First-principles data

## B19 MoIr, (100) surface plane
r²SCAN results
vacuum work function: 4.8 eV

## tetragonal BaMg16Zn15Te32 in P-42m, no. 111
HSEsol results
calculated band gap: 2.4 eV

## monoclinic Hf4AsN4Te in P2/c, no. 13, (121) surface plane
r²SCAN results
vacuum work function: 4.9 eV

## orthorhombic Fe14Cu3Al10Si in Pmm2, no. 25
r²SCAN results
shear modulus G: 60 GPa
Young's modulus (Y): 157 GPa

## monoclinic B3ON2F in Cc, no. 9
r2SCAN+rVV10 results
theoretical density: 2.30 g/cm^3
energy relative to competing phases: 31 meV per atom
cohesive energy per atom: 6.58 eV per atom

## Hf2O3S in P21/c
r²SCAN results
bulk modulus B0: 155 GPa

## orthorhombic inverse perovskite Sr3SiO
HSE results
calculated Eg^dir: 0.70 eV
calculated band-gap energy (incl. SOC): 0.70 eV
experimental value: band gap 0.84 eV (powder, diffuse reflectance), optical gap 0.84 eV (from a Tauc plot for a direct gap, at room temperature, by diffuse reflectance, on a pressed powder)

## full-Heusler Ru2TiGe
r²SCAN results
bulk modulus B0: 250 GPa

## monoclinic ordered ZrSe1.5S1.5 in P21/m, no. 11, (10-3) surface plane
r²SCAN results
surface formation energy: 0.2 J m-2

## K2Ba5S2 in P-3m1
r2SCAN+rVV10 results
calculated band gap: 0.0 eV

## Li3TaO4 in C2/m
r²SCAN results
calculated band gap: 5.0 eV
experimental value: Li3TaO4 (alloy, Fm-3m): band gap 4.65 eV

## tetragonal ordered Hg0.5Zn0.5SnP2 in I-4, no. 82
r2SCAN+rVV10 results
average surface energy of the equilibrium crystal shape: 0.83 J m-2
relative area of the most exposed facet family in the Wulff construction: 28 %
flatness of the Wulff construction: 1
elongation ratio of the Wulff shape: 1.14
ECS sphericity: 0.97
ΔEf (5 nm particle): 0.023 eV per atom

## tetragonal Ti2InPb in P4/mmm, no. 123
r²SCAN results
average volume per atom: 20 Å³/atom

## trigonal ordered TaRu2Sn0.5Ge0.5 in P-3m1, no. 164
r²SCAN results
average volume per atom: 16 Å³/atom

## rhombohedral CdTi4(AsO4)6 in R-3, no. 148, neutral missing O atom, O-rich growth conditions
r²SCAN results
defect formation enthalpy ΔHf: 2.0 eV

## trigonal Bi12Hf9Te16 in P-3, no. 147
r2SCAN+rVV10 results
calculated band gap: 0.0 eV

## PbH6C2P2O6 in P63
r2SCAN+rVV10 results
net magnetic moment μ: 0.0 μ_B/atom

## triclinic Cr2O2(TeO3) in P-1, no. 2, (001) surface plane
r²SCAN results
ionization potential: 4.0 eV

## hexagonal Li3N (lithium nitride) in P63/m, no. 176
r²SCAN results
theoretical density: 1.40 g/cm^3
energy relative to competing phases: 39 meV per atom
cohesive energy per atom: 2.79 eV per atom
experimental value: Li3N (hexagonal, P6/mmm): density 1.27 g/cm³ (298 K)

## rhombohedral Lu15IrO24 in R-3, no. 148
HSE results
calculated band gap: 3.5 eV

## monoclinic Na6LiScAl2Sn2O12 in C2/m, no. 12
r²SCAN results
theoretical density: 4.33 g/cm^3
cohesive energy per atom: 4.89 eV per atom

## rhombohedral GaAlO3 in R-3, no. 148
DD-r2SCANH with spin-orbit coupling results
Eg^dir − Eg (DD-r2SCANH): 0.12 eV

## tetragonal Li4CuGa2SbS8 in P-42m, no. 111, (001) surface plane
r²SCAN results
remark: may be polar
surface formation energy: 1.2 J m-2

## Co3Ir in Amm2
r²SCAN results
net magnetic moment μ: 1.6 μ_B/atom